Computed values

With PBEsol, we obtain for trigonal InAl2P3 in P3m1 a cell volume per atom of 22.0 Å^3/atom. With PBEsol, we obtain for Cd2GaTaBi4 in Pmm2 a density of 7.901 g cm⁻³, a mean distance to the closest neighbouring atom of 2.757 Å, a unit cell dimension a of 4.508 Å, a unit-cell edge length b of 9.238 Å, a cell parameter along the c axis of 6.617 Å and an average Bi-site bond length (4 nearest neighbors) of 2.821 Å. Calculations on a nanosheet of Hg2CrO4 with r2SCAN yield a valence band maximum below the vacuum level of 7.87 eV. In experiments on PbHfO3 (perovskite, Pbam), the band gap is 3.4 eV (optical measurement). Calculations on PbHfO3 in P4mm with revTPSS yield a computed direct gap E_g,dir of 2.633 eV. With r2SCAN, we obtain for rhombohedral Hf2ZrTi2N5 in R-3m (remark: doubtful: it includes the strain energy of another functional's geometry) a ΔH_f of -1.95 eV per atom. Calculations on high-temperature clinoenstatite (MgSiO3) in C2/c (+3% biaxial strain in the (001) plane, other dimensions held) with PET-MAD-S 1.6 (machine-learned potential) yield an energy difference ΔE with respect to the unstrained lattice of 13.81 meV per atom and a mean in-plane normal stress in the tension-positive convention of 6.146 GPa. Calculations on In2Ga2AsPSb2 in Pm with LDA (remark: doubtful: it includes the strain energy of another functional's geometry) yield a ΔH_f of -0.11 eV per atom. Calculations on orthorhombic WMoN2 in Pmma with PET-OMat-S (machine-learned potential) yield a ΔH_f of -0.38 eV per atom. With PET-OMat-S (machine-learned potential), we obtain for tetragonal PbCu2 in I4/mmm a Voigt–Reuss–Hill shear modulus of 13.02 GPa, a VRH Young's modulus of 36.90 GPa, an elastic stiffness c11 of 97.63 GPa, an elastic stiffness c12 of 74.29 GPa, an elastic stiffness c13 of 56.56 GPa and an elastic stiffness c33 of 97.03 GPa. With revPBE, we obtain for a nanosheet of Bi2TeI2 an electronic DOS in a window of about ±0.2 eV centered on the Fermi energy of 0.553 states/eV per atom. Calculations on tetragonal Ru2PtNi in P4/mmm (+2.4% uniaxial strain along [100]) with PBEsol yield a cell volume per atom of 13.2 Å^3/atom. Calculations on trigonal Li2FeP2Te6 in P312 with PET-OMat-S (machine-learned potential) yield a K_0 of 23 GPa. With BLYP, we obtain for orthorhombic Mo6BC3 in Amm2 (remark: doubtful: it includes the strain energy of another functional's geometry) a ΔH_f of 0.15 eV per atom. Calculations on hexagonal TaNb5C6 in P-6 (+2% biaxial strain in the (0001) plane) with SevenNet-0 (machine-learned potential) yield an energy difference ΔE with respect to the unstrained lattice of 11.54 meV per atom and a mean in-plane normal stress in the tension-positive convention of 7.413 GPa. Calculations on trigonal SnGe2Te3 in P-3m1 (+2% biaxial strain in the (0001) plane) with PBEsol yield a cell volume per atom of 27.9 Å^3/atom. Calculations on Sc2Ge2Te5 in P-3m1 (P-3m1 order with 0% unlike pairs) with LDA (remark: doubtful: it includes the strain energy of another functional's geometry) yield a ΔH_f of -0.62 eV per atom.